Calculated properties

## Cr₂F₃Cl₃ (R3), sheet, layer count 1
LDA+U results
maximum local spin moment: 2.878 μB

## ordered In₀.₅Ga₁.₅O₃ (R3), substitutional Zn on the Ga site (site 2 of 3), 16.7% Zn-doped
PBEsol results
maximum local spin moment: 0.124 μB

## Na₂MnCl₄ (Pbam)
revPBE results
maximum local spin moment: 4.658 μB

## MnTiSe₃ (P1)
HSEsol results
maximum local spin moment: 4.124 μB

## CsCl-type SiCo, substitutional Pt on the Co site, 1/16 substitution
PBE results
maximum local spin moment: 0.630 μB

## CoZnSiO₄ (Imma)
PBE results
maximum local spin moment: 2.659 μB

## EuF2 (Fm-3m)
PBE results
maximum local spin moment: 6.825 μB

## ordered MnSe₀.₅Te₀.₅ (R3m), (112̄0) facet, film 4.2 angstroms in thickness
PBEsol results
remark: not the ground state
maximum local spin moment: 4.167 μB

## Mg5Zn2O7 (C2/m), neutral Mg vacancy (site 3 of 3), 42-atom cell
revTPSS results
maximum local spin moment: 0.184 μB

## delafossite CuRhO₂, substitutional Mn on the Rh site, 1/7 substitution
PBEsol results
maximum local spin moment: 3.598 μB

## MnBi₂Te₄ (R3̄m)
rSCAN results
maximum local spin moment: 4.333 μB
experiment: ordered moment = 4.04 μB (for Mn, 10 K, neutron powder diffraction)

## ordered W₀.₅Mo₀.₅S₀.₅Te₁.₅ (P3m1), substitutional In on the Mo site, 1/4 substitution
r²SCAN results
maximum local spin moment: 0.103 μB

## CeB6 (Pm-3m)
PBE results
maximum local spin moment: 0.600 μB
experiment: ordered moment = 0.7 μB (CaB6 type, for Ce, 1.3 K)

## GeCrTe₃ (R3̄), sheet, 2 monolayers
rev-vdW-DF2 results
maximum local spin moment: 3.014 μB

## O3-KCrS₂, (112̄0) facet, film 7.2 angstroms in thickness
r²SCAN results
maximum local spin moment: 3.163 μB

## CrF₃ (R3̄c)
r²SCAN results
maximum local spin moment: 2.413 μB
experiment: ordered moment = 3 μB (for Cr, 4.2 K)

## FeAl₂O₄ spinel
PBE results
maximum local spin moment: 3.480 μB

## ordered Sn₀.₅Ge₀.₅O₂ (I4̄m2), substitutional Bi on the Sn site, 1/5 substitution
r²SCAN results
maximum local spin moment: 0.189 μB

## EuTe (Fm3̄m), (001) facet, film 15.9 angstroms in thickness
LDA results
maximum local spin moment: 6.803 μB

## MnFeTe2 (P-3m1), (10-10) surface, 7.2 Å film
PBE results
maximum local spin moment: 3.524 μB

## H₂MnO₂, sheet
r²SCAN+rVV10 results
maximum local spin moment: 4.560 μB

## β-Mn2V2O7 (C2/m)
r²SCAN results
maximum local spin moment: 4.356 μB
experiment: Mn2V2O7 (alpha, triclinic, P-1): ordered moment = 5.19 μB (single crystal, for Mn, 4 K, single-crystal neutron diffraction refinement)

## SnMoS₄ (P6̄m2), neutral Sn interstitial, 24-atom supercell
LDA results
maximum local spin moment: 0.000 μB

## VNiSi (F4̄3m)
PBE results
maximum local spin moment: 0.744 μB

## ordered Hf₀.₂Zr₀.₈O₂ (I4/m), substitutional Nb on the Hf site, 1/4 substitution
PBE results
remark: doubtful
maximum local spin moment: 0.548 μB

## NiPtCo2O4 (P2/m)
PBE results
remark: doubtful
maximum local spin moment: 0.378 μB

## Sr2MnO4 (I4/mmm)
PBE results
maximum local spin moment: 2.525 μB
experiment: ordered moment = 2.42 μB (K2NiF4 type, for Mn, along c, neutron diffraction)

## Sn₂RhVTe₆, sheet
HSE06 results
maximum local spin moment: 2.009 μB

## Ru₃HgC (R3̄m)
MS2 results
maximum local spin moment: 0.603 μB

## VOCl (Pmmn), sheet, 2 monolayers
PBE+U results
maximum local spin moment: 1.860 μB

## CeFeSi (P4/nmm)
PBE results
maximum local spin moment: 0.372 μB

## rock-salt RbCl, neutral Cl vacancy, 32-atom supercell
PBEsol results
maximum local spin moment: 0.011 μB